{"compound": "Ga6NaPd", "space_group": "P4/mmm, #123", "method": "MACE-MPA-0 (machine-learned potential)", "remark": "without LO-TO splitting", "maximum zone-center phonon frequency (no LO-TO splitting) [cm^-1]": 208}
{"compound": "CSi3", "space_group": "P3m1, #156", "method": "DFT (PBE)", "remark": "without LO-TO splitting", "maximum zone-center phonon frequency (no LO-TO splitting) [cm^-1]": 700}
{"compound": "Gd3LaS6", "space_group": "P3m1, #156", "method": "MACE-MPA-0 (machine-learned potential)", "remark": "without LO-TO splitting", "maximum zone-center phonon frequency (no LO-TO splitting) [cm^-1]": 273}
{"compound": "layered hexagonal scandium nitride", "system": "-3% uniaxial strain along [0001], other dimensions held", "method": "revPBE+D3(BJ)-ATM", "remark": "without LO-TO splitting", "maximum zone-center phonon frequency (no LO-TO splitting) [cm^-1]": 552, "lab value": "ScN (Fm-3m): highest zone-centre phonon = 340.7 cm⁻¹ (film, spectroscopic ellipsometry)"}
{"compound": "AlB2-type magnesium diboride", "method": "DFT (PBE)", "remark": "without LO-TO splitting", "maximum zone-center phonon frequency (no LO-TO splitting) [cm^-1]": 689}
{"compound": "CoNiPAs", "space_group": "Pmm2", "method": "PET-OMat-S (machine-learned potential)", "remark": "without LO-TO splitting", "maximum zone-center phonon frequency (no LO-TO splitting) [cm^-1]": 357}
{"compound": "gamma-copper(I) bromide", "space_group": "F-43m, #216", "system": "+1% biaxial strain in the (111) plane", "method": "DFT (PBEsol)", "remark": "without LO-TO splitting", "maximum zone-center phonon frequency (no LO-TO splitting) [cm^-1]": 144, "lab value": "unstrained CuBr (F-43m): highest zone-centre phonon = 138 cm⁻¹ (single crystal, 80 K, Raman)"}
{"compound": "AlBiO6Sc2", "space_group": "R3, #146", "method": "MACE-MPA-0 (machine-learned potential)", "remark": "without LO-TO splitting", "maximum zone-center phonon frequency (no LO-TO splitting) [cm^-1]": 652}
{"compound": "In3SbSe3Te3", "space_group": "Pm", "method": "r2SCAN+rVV10", "remark": "without LO-TO splitting", "maximum zone-center phonon frequency (no LO-TO splitting) [cm^-1]": 196}
{"compound": "Co2Al", "space_group": "P-3m1", "method": "SevenNet-l3i5 (machine-learned potential)", "remark": "without LO-TO splitting", "maximum zone-center phonon frequency (no LO-TO splitting) [cm^-1]": 336}
{"compound": "BaLaAl8", "space_group": "Cmmm", "method": "PET-OMAD-S (machine-learned potential)", "remark": "without LO-TO splitting", "maximum zone-center phonon frequency (no LO-TO splitting) [cm^-1]": 363}
{"compound": "delafossite silver indium oxide", "method": "vdW-DF-cx", "remark": "without LO-TO splitting", "maximum zone-center phonon frequency (no LO-TO splitting) [cm^-1]": 594, "lab value": "highest zone-centre phonon = 614 cm⁻¹ (3-layer polytype, powder, Raman)"}
{"compound": "IPZn2", "space_group": "P3m1, #156", "method": "DFT-LDA", "remark": "without LO-TO splitting", "maximum zone-center phonon frequency (no LO-TO splitting) [cm^-1]": 365}
{"compound": "wurtzite gallium antimonide", "system": "+1.2% uniaxial strain along [11-20]", "method": "DFT (PBEsol)", "remark": "without LO-TO splitting", "maximum zone-center phonon frequency (no LO-TO splitting) [cm^-1]": 219, "lab value": "unstrained GaSb (zinc blende, F-43m): highest zone-centre phonon = 225.6 cm⁻¹ (Raman scattering)"}
{"compound": "CaCdFP", "space_group": "P4/nmm, #129", "method": "DFT (PBE)", "remark": "without LO-TO splitting", "maximum zone-center phonon frequency (no LO-TO splitting) [cm^-1]": 311}
{"compound": "half-Heusler NiSiTi", "system": "-3.6% biaxial strain in the (110) plane", "method": "DFT (PBE)", "remark": "without LO-TO splitting", "maximum zone-center phonon frequency (no LO-TO splitting) [cm^-1]": 383}